compound; symmetry; case; method; remark; result; measured
Li4Rh2CdPb; R3m; -; MACE-MPA-0 (machine-learned potential); -; "Hill-averaged shear modulus G_H 19.36 GPa; VRH Young's modulus 52.55 GPa; stiffness matrix element C11 106.2 GPa; stiffness matrix element C12 45.39 GPa; stiffness matrix element C13 33.03 GPa; stiffness matrix element C33 117.5 GPa"; -
Bi3TeSe2; P-3m1; +3% biaxial strain in the (0001) plane; GFN1-xTB (tight binding); -; cell volume per atom 29 Å³ per atom; -
SiGeP2O; P2_1, #4; -; PBEsol; -; enthalpy of formation -0.6 eV per atom; -
B6N5P; R3, #146; -3.6% biaxial strain in the (0001) plane, other dimensions held; revPBE; -; hole conductivity effective mass (directional harmonic mean) 0.755 m₀; -
Zr5HfN6; C2/m, #12; +1% uniaxial strain along [010]; PBEsol; -; "distance from zirconium to the furthest atom in its first coordination sphere 2.309 Å; mean strain normal to the load axis -0.273 %"; -
AlGa2SbAs2; Cm, #8; -1% biaxial strain in the (001) plane; r2SCAN; -; cell volume per atom 24 Å³ per atom; -
MoSnS4; P-6m2, #187; +1.5% biaxial strain in the (0001) plane; PBE+D3(BJ); -; "strain energy E_s 6.023 meV/atom; average in-plane normal stress (+ tensile, − compressive) 3.279 GPa"; -
BaTiO3; Amm2; -1% biaxial strain in the (100) plane; rigid-ion Morse (force field); doubtful; cell volume per atom 13 Å³ per atom; unstrained BaTiO3 (Amm2): volume = 12.87 Å³/atom (diffraction)
FeLa2LiO6; R-3, #148; +2.4% biaxial strain in the (0001) plane; r2SCAN; -; cell volume per atom 12 Å³ per atom; -
galena (PbS); Fm-3m; -; PBE; -; electron effective mass m* 0.16 m₀; electron mass = 0.16 m_e (halite)
ordered SnSe0.5Te1.5; Imm2, #44; -; rev-vdW-DF2; -; near-Fermi-level density of states (DOS, window half-width ≈ 0.4 eV) 0.309 states/eV per atom; -
hcp Fe; P63/mmc; -; PBE; doubtful: it includes the strain energy of another functional's geometry; energy relative to the body-centred cubic (bcc) structure 60.81 meV/atom; -